Calculated properties

formula  space group  case  measured  theory  remark  result
Sc7V8MoO32  C2  -  -  r2SCAN  -  formation energy from the elements -2.99 eV/atom
(01-12)-oriented CsSbF$_6$ surface  No. 148  -  -  r2SCAN  -  surface energy σ 0.14 J/m²
La2MgNi2  P4/mbm  (101) surface, no spin  -  r2SCAN  -  E$_{vac}$ − E$_F$ 2.76 eV
Ti4TaN4  I4/m  -  -  r2SCAN+rVV10  -  formation energy from the elements -1.77 eV/atom
ScMgCo$_4$B$_4$  No. 141  treated as non-magnetic  -  r2SCAN  -  mean atomic volume 9.8 Å3/atom
CdGe$_2$O$_5$  No. 2  -  -  derived from HSE06, and from the study of doping limits (r2SCAN+rVV10, against HSE06's band edges)  -  width of the Fermi-level window between the doping limits 3.16 eV
(3 0 1)-oriented HfZr$_4$N surface  No. 15  -  -  r2SCAN  -  surface energy σ 1.97 J/m²
GdSeI  No. 59  -  -  an estimate of Ce³⁺'s light (PBEsol ΔSCF and a learned potential's force constants)  -  predicted Stokes shift ΔS of the Ce³⁺ activator 0.26 eV; estimated bandwidth of each component of the Ce³⁺ emission doublet at 300 K 197 meV
Zn$_2$Si$_2$SbAs$_3$  No. 5  vanadium-for-silicon substitution  -  the study of a defect (r2SCAN, against HSE06's band edges)  -  defect formation energy (DFE) with E$_F$ at the center of the band gap, under defect-favoring growth conditions 1.68 eV; ΔH$_f$ of the defect at E$_F$ = E$_{VBM}$ + E$_g$/2 on its energetically preferred site, in its most favorable growth limit 1.68 eV
Nb$_3$Te$_4$  No. 176  -  -  PBEsol  -  formation energy from the elements -0.50 eV/atom
NaInSn2  P212121  -  -  HSE06  -  theoretical band gap 0.56 eV
(1 1 1)-oriented FeCo$_5$Al$_4$ surface  No. 123  -  -  r2SCAN  -  surface energy σ 2.52 J/m²
Y$_4$HfN$_4$  No. 166  -  -  r2SCAN  with spin-orbit coupling  formation energy with respect to competing phases 61 meV per atom
LiZnBO$_3$  No. 9  -  -  DD-RSH-CAM with spin-orbit coupling  -  theoretical band gap 7.86 eV
diopside (CaMgSi2O6)  C2/c  -  volume 10.93 Å³/atom (10 K, diffraction)  r2SCAN+rVV10  -  mean atomic volume 10.9 Å3/atom
Ag$_2$CdSiSe$_3$S  No. 7  -  -  r2SCAN+rVV10  -  shear modulus G 13 GPa; Young's modulus E 36 GPa